{"formula": "monoclinic cupric fluoride", "case": "[001] axis strained uniaxially by -4.5%", "lab value": "CuF2 (P21/c): ordered moment 0.75 μB (for Cu, at 1.9 K, by neutron diffraction, on a powder)", "xc": "PBE+D3", "remark": "not the ground state", "maximum local spin moment [μ_B]": 0.726}
{"formula": "TaNbSe3", "sg": "#11", "case": "at 6 GPa", "xc": "DFT (PBE)", "density of states within about 0.2 eV of the Fermi energy [states/eV per atom]": 0.396}
{"formula": "GeZrO4", "sg": "#115", "xc": "DFT (PBEsol)", "calculated density [g/cm^3]": 6.015, "mean NN distance [Å]": 1.947, "lattice parameter along the a axis [Å]": 3.428, "lattice parameter c [Å]": 5.352, "avg. NN distance at the Ge site (4 neighbors) [Å]": 1.918}
{"formula": "MnNiP2S6", "sg": "#5", "case": "-3.6% (001) biaxial strain", "xc": "DFT-LDA", "cell volume per atom [Å³ per atom]": 16}
{"formula": "InAlO3", "sg": "#74", "xc": "vdW-DF", "directionally averaged hole effective mass (harmonic mean) [m₀]": 1.800, "arithmetic mean of the Voigt and Reuss shear moduli [GPa]": 98.67, "E_Hill [GPa]": 247.3}
{"formula": "SnSi7", "sg": "#115", "case": "keeping the GeSi7 lattice", "xc": "DFT (PBEsol)", "remark": "doubtful: the gap is so narrow that the bands may be crossed or inverted", "theoretical energy band gap [eV]": 0.0}
{"formula": "CdCu", "sg": "#99", "xc": "DFT (PBEsol)", "density of states within about 0.2 eV of the Fermi energy [states/eV per atom]": 0.282}
{"formula": "NbMoS4", "sg": "P-6m2", "xc": "DFT-LDA", "ΔH_f [eV/atom]": -1.3}
{"formula": "Sr2HfSnO6", "sg": "#225", "xc": "HSE06@PBE", "theoretical direct band gap [eV]": 5.853}
{"formula": "Ti6ZnSn", "sg": "P-6m2", "case": "-0.5% biaxial strain in the (11-20) plane", "xc": "DFT (PBE)", "ΔE vs. the undeformed cell [meV atom⁻¹]": 0.530, "direction-averaged in-plane stress σ_ip (positive for tension) [GPa]": -0.975}
{"formula": "TiSiO4 (titanium orthosilicate)", "sg": "#65", "xc": "DFT-LDA", "bulk elastic modulus [GPa]": 275}
{"formula": "Zr2NbHfSi4", "sg": "#6", "xc": "PET-OMat-S (machine-learned potential)", "remark": "without LO-TO splitting", "highest optical phonon frequency at Γ [cm-1]": 404}
{"formula": "CuO", "sg": "P63mc", "lab value": "CuO (C2/c): volume 10.13 Å³/atom (diffraction)", "xc": "CHGNet 0.3.0 (machine-learned potential)", "cell volume per atom [Å³ per atom]": 11}
{"formula": "La3AlC", "sg": "Pm-3m", "xc": "DFT (PBE)", "ΔH_f [eV/atom]": -0.2}
{"formula": "L12 Fe3Ga", "sg": "Pm-3m", "case": "no spin", "xc": "DFT-LDA", "theoretical energy band gap [eV]": 0.0}
{"formula": "Y3Mn13B2", "sg": "C222", "xc": "DFT (PBE)", "lattice parameter along the a axis [Å]": 5.075, "cell length b [Å]": 8.964, "lattice parameter c [Å]": 10.86}
{"formula": "Si2CGe", "sg": "Pmn21", "case": "+1.5% biaxial strain in the (001) plane", "xc": "r2SCAN meta-GGA", "theoretical energy band gap [eV]": 0.0}
{"formula": "Ag2Ga", "sg": "#189", "case": "-0.5% (0001) biaxial strain", "xc": "DFT (PBEsol)", "remark": "doubtful", "density of states within about 0.2 eV of the Fermi energy [states/eV per atom]": 0.297}
{"formula": "Ge3Si13", "sg": "#6", "xc": "DFT (PBE)", "shortest Ge–neighbor distance in the first coordination shell [Å]": 2.404, "longest Ge–neighbour distance in the first coordination sphere [Å]": 2.433}
{"formula": "Ti2CrN3", "sg": "#71", "xc": "DFT (PBE)", "longest N–neighbour distance in the first coordination sphere [Å]": 2.153}
{"formula": "In3GaP4", "sg": "#215", "xc": "revPBE+D3(BJ)", "cell volume per atom [Å³ per atom]": 24}
{"formula": "TiSiN2O", "sg": "#9", "xc": "r2SCAN meta-GGA", "electron effective mass m* [m₀]": 6.10}
{"formula": "Li2AgF3", "sg": "#193", "xc": "DFT (PBE)", "bulk elastic modulus [GPa]": 57}
{"formula": "Ba3Ga3Si2NbO14", "sg": "P321", "xc": "LAK", "theoretical direct band gap [eV]": 4.366}
{"formula": "Hf3ZrN4", "sg": "C2/m", "case": "-3% biaxial strain in the (010) plane", "xc": "MACE-MPA-0 (machine-learned potential)", "cell volume per atom [Å³ per atom]": 11}
{"formula": "rocksalt magnesia", "case": "+2.4% (111) biaxial strain", "xc": "DFT-LDA", "ΔE vs. the undeformed cell [meV atom⁻¹]": 12.10, "direction-averaged in-plane stress σ_ip (positive for tension) [GPa]": 9.200}
{"formula": "SnGe7", "sg": "#8", "case": "+2% (001) biaxial strain", "xc": "DFT (PBEsol)", "cell volume per atom [Å³ per atom]": 25}
{"formula": "IrCu2", "sg": "P-3m1", "xc": "WC", "ΔH_f [eV/atom]": 0.1}
{"formula": "Ga4AlAs3Sb2", "sg": "#8", "case": "-0.8% (001) biaxial strain", "xc": "DFT (PBE)", "lattice parameter along the a axis [Å]": 13.80, "cell length b [Å]": 4.166, "lattice parameter c [Å]": 10.28, "calculated density [g/cm^3]": 4.978, "mean NN distance [Å]": 2.518, "shortest Al–neighbor distance in the first coordination shell [Å]": 2.485}
{"formula": "TiNbGa2", "sg": "#47", "case": "under biaxial strain of -2.25% in the (001) plane, other dimensions fixed", "xc": "DFT (PBEsol)", "remark": "doubtful", "direction-averaged in-plane stress σ_ip (positive for tension) [GPa]": -8.554}
{"formula": "Ba2GaTaO6", "sg": "#123", "xc": "WC", "theoretical energy band gap [eV]": 1.2}
{"formula": "K2BiAsSnS6", "sg": "P3", "xc": "r2SCAN meta-GGA", "lattice parameter along the a axis [Å]": 6.829, "lattice parameter c [Å]": 7.386, "calculated density [g/cm^3]": 3.747, "mean NN distance [Å]": 2.566, "shortest As–neighbor distance in the first coordination shell [Å]": 2.299, "longest As–neighbour distance in the first coordination sphere [Å]": 2.299}